- Ta₃Nb₃AsP₅ in Cm, No. 8: PBEsol volume per atom 15.8 Å³/atom
- dhcp La in P63/mmc: AM05 volume per atom 35.2 Å³/atom [experiment: volume = 37.42 Å³/atom (diffraction)]
- Zn₃As₂P₄ in P4̄3m, No. 215: LDA volume per atom 19.6 Å³/atom
- Be2LaYO5 in Cc: PBEsol volume per atom 10.7 Å³/atom
- Ca₄InBi in P4mm, No. 99: r2SCAN volume per atom 34.0 Å³/atom
- ordered HfSe₀.₇₅S₁.₂₅ in Cm, No. 8: PBE+D3(BJ) volume per atom 22.7 Å³/atom
- sodium tetrafluoroaluminate in Cmcm, No. 63: PBEsol volume per atom 12.0 Å³/atom [experiment: volume = 11.86 Å³/atom (293 K, diffraction)]
- wurtzite gallium phosphide in P6₃mc, No. 186: MACE-MPA-0 (machine-learned potential) volume per atom 21.0 Å³/atom [experiment: GaP (F-43m): volume = 20.24 Å³/atom (diffraction)]
- Al₆AsP₂Sb₃ in Pmm2, No. 25: PBEsol volume per atom 25.0 Å³/atom
- Cu4BiAsP2S4 in Pm: PBEsol volume per atom 19.1 Å³/atom
- ordered Mg₀.₂Cd₀.₈S₀.₂Te₀.₈ in Cm, No. 8: MACE-MPA-0 (machine-learned potential) volume per atom 34.0 Å³/atom
- ordered GeSe₀.₅S₁.₅ in P1, No. 1: MACE-MPA-0 (machine-learned potential) (remark: doubtful: it relaxed to a cell whose proportions differ from the given one's by over 8%) volume per atom 29.5 Å³/atom